First-principles data

With DFT-LDA, we obtain for CeS (space group Fm-3m) an atomic volume of 22 Å³ per atom. In the lab, it shows a volume of 24.11 Å³/atom (diffraction).
With MACE-MPA-0 (machine-learned potential), we obtain for MgCNi3 (space group Pm-3m) (+1.6% uniaxial strain along [001]) an atomic volume of 11 Å³ per atom.
Calculations on LiAsO$_3$ (space group R-3c) with DFT (PBEsol) yield an atomic volume of 11 Å³ per atom. As measured, LiAsO3 (R-3) has a volume of 9.48 Å³/atom (diffraction).
Calculations on ZnSn$_2$GeO$_4$ (space group Cm) (biaxially strained by -1.2% in the (100) plane) with DFT (PBE) yield an atomic volume of 17 Å³ per atom.
Calculations on CdPbSe$_2$ (space group P4mm) (at 4 GPa) with rVV10 yield an atomic volume of 26 Å³ per atom.
With SevenNet-l3i5 (machine-learned potential), we obtain for ordered W$_{0.25}$Mo$_{0.75}$ (space group Immm) an atomic volume of 16 Å³ per atom.
Calculations on calcite-type CdCO$_3$ (biaxially strained by -3.6% in the (10-10) plane) with PET-OMat-S (machine-learned potential) yield an atomic volume of 12 Å³ per atom. Experiment gives unstrained CdCO3 (R-3c) a volume of 11.39 Å³/atom (diffraction).
Calculations on CsCl-type YRh with r2SCAN meta-GGA yield an atomic volume of 20 Å³ per atom. In experiments on it, the volume is 19.77 Å³/atom (diffraction).
Calculations on zinc-blende GaAs (space group F-43m) ([111] axis strained uniaxially by -4.5%) with bond-order (force field) yield an atomic volume of 22 Å³ per atom. Experimentally, unstrained GaAs (F-43m) has a volume of 22.59 Å³/atom (diffraction).
Calculations on SrLaCuO4 (space group Cmmm) (-1.6% biaxial strain in the (001) plane) with DFT (PBEsol) yield an atomic volume of 13 Å³ per atom.
With PET-OMAD-S (machine-learned potential), we obtain for ScLiSTe (space group Pmm2) an atomic volume of 22 Å³ per atom.
Calculations on CuInSe$_2$ (space group P-4m2) (biaxially strained by -2% in the (001) plane) with rSCAN yield an atomic volume of 24 Å³ per atom. Measurements on unstrained CuInSe2 (I-42d) find a volume of 24.24 Å³/atom (diffraction).